Computed values

Task: estimate the r²SCAN result for 2H-LiNbSe2 [P63/mmc].
Answer: theoretical direct band gap 1.42 eV

Q: What does HSE give for orthorhombic AlVO₄ [Cmm2, No. 35]?
A: The theoretical direct band gap is 3.07 eV.

Q: What does r²SCAN give for rhombohedral ZnCN₂ [R3m, No. 160]?
A: The theoretical direct band gap is 3.59 eV.

Q: What does HSE give for tetragonal ordered LiSn₀.₅Si₀.₅S₂ [I4̄2m, No. 121]?
A: The theoretical direct band gap is 2.57 eV.

Task: estimate the r²SCAN result for NaLiHgS2 [P3m1].
Answer: theoretical direct band gap 1.13 eV

Task: estimate the HSE result for rhombohedral Li₂SnTeO₆ [R3, No. 146].
Answer: theoretical direct band gap 3.92 eV, mass per unit volume 5.76 g/cm^3 and decomposition energy ΔE_d (compound minus competing phases) 24 meV/atom
As measured, Li2SnTeO6 (Pnn2) has a band gap of 4.0 eV.

Task: estimate the HSE result for cubic PbHfF₆ [Fm3̄m, No. 225].
Answer: theoretical direct band gap 7.08 eV

Task: estimate the r²SCAN+rVV10 result for trigonal CaCd₂Sb₂ [P3̄m1, No. 164].
Answer: theoretical direct band gap 0.63 eV

Q: What does GGA-PBEsol give for trigonal YAgMgS₃ [P3m1, No. 156]?
A: The theoretical direct band gap is 2.04 eV.

Q: What does HSE give for MgCdAs4 [F222]?
A: The theoretical direct band gap is 1.53 eV, the mass per unit volume is 4.88 g/cm^3 and the decomposition energy ΔE_d (compound minus competing phases) is 24 meV/atom.

Task: estimate the HSE result for trigonal MgPtI₆ [P312, No. 149].
Answer: theoretical direct band gap 1.85 eV

Q: What does HSE give for tetragonal KIn₄Cl₅ [I4̄, No. 82]?
A: The theoretical direct band gap is 2.97 eV.

Task: estimate the HSE result for CsAu(IO3)4 [C2].
Answer: theoretical direct band gap 3.71 eV
In the lab, it shows a band gap of 2.6 eV.

Task: estimate the HSE result for orthorhombic Na₃Sm₂(BO₃)₃ [Amm2, No. 38] (remark: 4f levels left out).
Answer: theoretical direct band gap 5.55 eV

Q: What does HSE give for monoclinic Bi₂InTe₄I [C2/m, No. 12]?
A: The theoretical direct band gap is 1.28 eV.

Q: What does HSE give for monoclinic Hg₃(SO₄)S₂ [Cm, No. 8]?
A: The theoretical direct band gap is 3.74 eV.

Task: estimate the HSE result for Cs2CdTiSe4 [C2/c].
Answer: theoretical direct band gap 2.33 eV

Task: estimate the HSE result for rhombohedral Ba₂BiNbO₆ [R3̄, No. 148].
Answer: theoretical direct band gap 3.14 eV and theoretical band gap including spin-orbit coupling 2.72 eV
As measured, Ba2BiNbO6 (double perovskite, R-3) has a smallest direct gap of 3.24 eV (film, UV-vis transmission and reflection) and a band gap of 2.8 eV (film, 300 K, UV-vis-NIR absorption).

Task: estimate the HSE result for orthorhombic CsLiZrS₃ [Cmcm, No. 63].
Answer: theoretical direct band gap 2.48 eV

Q: What does HSE give for cubic LiTl₂LaCl₆ [Fm3̄m, No. 225]?
A: The theoretical direct band gap is 5.15 eV.

Q: What does r²SCAN give for monoclinic ordered SrMg₁.₂Hg₀.₈P₂ [C2/m, No. 12]?
A: The theoretical direct band gap is 1.14 eV.

Task: estimate the HSE result for tetragonal KAg₂SbS₄ [I4̄2m, No. 121].
Answer: theoretical direct band gap 2.27 eV

Task: estimate the HSE result for trigonal MnZn₂As₂ [P3̄m1, No. 164].
Answer: theoretical direct band gap 1.43 eV

Q: What does r²SCAN give for CrBe2 [P63/mmc]?
A: The theoretical direct band gap is 0.77 eV.

Task: estimate the HSE result for rhombohedral InCrS₃ [R3c, No. 161].
Answer: theoretical direct band gap 1.89 eV

Task: estimate the HSE result for orthorhombic TlTaB₂O₆ [Pmn2₁, No. 31].
Answer: theoretical direct band gap 5.09 eV and theoretical band gap including spin-orbit coupling 4.85 eV

Q: What does HSE give for AgO [P21/c]?
A: The theoretical direct band gap is 1.09 eV.

Q: What does r²SCAN+rVV10 give for tetragonal AgInSe₂?
A: The theoretical direct band gap is 0.37 eV.
In the lab, AgInSe2 (I-42d) shows a band gap of 1.22 eV (single crystal, 295 K, optical absorption edge).

Q: What does HSE give for 2H-MoSe₂?
A: The theoretical direct band gap is 1.88 eV.
In the lab, it shows a smallest direct gap of 1.54 eV (spectroscopic ellipsometry).

Task: estimate the HSE result for monoclinic Sr₄N₂Te [P2/m, No. 10].
Answer: theoretical direct band gap 0.66 eV

Q: What does HSE give for monoclinic Ba₆P₂NCl₃ [C2/m, No. 12]?
A: The theoretical direct band gap is 1.79 eV.

Task: estimate the HSE result for Li2HF [R-3m].
Answer: theoretical direct band gap 6.40 eV